First-principles data

Formula & Symmetry & System & Method & Remark & Result & experiment \\
\hline
Bi$_2$Ta$_6$W$_5$ & I4/mmm & - & r2SCAN meta-GGA & - & E$_{form}$ -0.03 eV/atom & - \\
GaPdPt & Pnma & - & r2SCAN meta-GGA & - & E$_{form}$ -0.64 eV/atom & - \\
GeHg$_4$Mg$_{11}$Te$_{16}$ & Pmm2 & - & HSEsol & - & calculated minimum vertical gap between the valence and conduction bands 1.79 eV; calculated electronic band gap E$_g$ with SOC included 0.79 eV; crystal density 4.93 g/cm^3; decomposition energy ΔE$_d$ (compound minus competing phases) 36 meV atom⁻¹ & - \\
Ag5Sb4O12 & R3m & (01-15) surface, another cut & r2SCAN meta-GGA & - & surface formation energy 0.86 J m⁻² & - \\
La3Y3IrGa2 & P-62m & - & DFT (PBEsol) & - & rigidity modulus 21 GPa; Young's modulus of elasticity 56 GPa & - \\
As$_4$ErSbSc$_4$ & I4/m & - & r2SCAN meta-GGA & 4f moments left out & net magnetic moment μ 0.00 μB per atom & - \\
Ca2AgN & Cmcm & (001) surface & r2SCAN meta-GGA & on (001), N next to Ca, H to Ca and N & activation barrier E$_a$ for NH$_3$(ads) dissociation calculated with the r2SCAN functional 0.33 eV; energy of the NH$_3$ dissociation transition state with the r2SCAN functional -0.4 eV & - \\
BiBr$_2$ClSSe$_3$W$_2$ & C2 & point defect As$_\text{Se}$ & the study of a defect (r2SCAN+rVV10, against HSE06's band edges) & - & ΔH$_f$ of the defect at E$_F$ = E$_{VBM}$ + E$_g$/2 in its most favorable growth limit 0.43 eV & - \\
magnesium chromate(VI) & C2/m & - & r2SCAN meta-GGA & - & average volume per atom 12.3 A^3/atom & volume 12.47 Å³/atom (diffraction) \\
LiBeP & P4/nmm & - & r2SCAN+rVV10 & - & E$_{form}$ -0.66 eV/atom & - \\
LiMg2GaTe4 & Pmn21 & - & r2SCAN+rVV10 & - & net magnetic moment μ 0.00 μB per atom & - \\
Nd7B8C8Te2SeS2 & P1 & - & r2SCAN+rVV10 & - & E$_{form}$ -0.95 eV/atom & - \\